Computed values

PtAg3 (Pm-3m)
functional: SOGGA
formation energy: 0.02 eV per atom

ZrGeO4 (I-4m2)
functional: DFT-PBEsol
bulk modulus B0: 180 GPa
observed: ZrGeO4 (I41/a): bulk modulus = 238 GPa (high-pressure angle-dispersive powder X-ray diffraction)

Mg3ZnSeS2Te (Pmm2), ordering with Pmm2 symmetry, 29% of pairs unlike
functional: MS-PBEl
remark: doubtful: it includes the strain energy of another functional's geometry
E − E(Pmm2 order, 57% unlike pairs): -3.367 meV atom⁻¹

Ga6As3P2Sb (Cm), +3% strain along the [001] axis, no transverse cell relaxation
functional: DFT-PBEsol
reflectivity R(λ = 589 nm): 44.33 %
n(589 nm): 4.323
extinction coefficient κ (λ = 589 nm): 1.651
n(193 nm): 0.973
extinction coefficient κ (λ = 193 nm): 2.446

AuSn2Bi (P4/mmm)
functional: DFT-PBEsol
density of electronic states g(E) within roughly 0.2 eV on either side of the Fermi level: 0.472 states/eV per atom
mean magnitude of the group velocity on the Fermi surface: 10.12 10⁵ m/s
ΔE relative to P21/m: 31.53 meV atom⁻¹

TiAl2 (Cmcm), in the TiSi2 lattice
functional: DFT (LDA)
density of electronic states g(E) within roughly 0.2 eV on either side of the Fermi level: 0.536 states/eV per atom

C11H20N2O3 (P1)
functional: optPBE-vdW
remark: doubtful: it includes the strain energy of another functional's geometry
formation energy: -0.33 eV per atom

InBi2Se4 (R-3m)
functional: GFN1-xTB (tight binding)
C44: 17.12 GPa
VRH Poisson's ratio: 0.366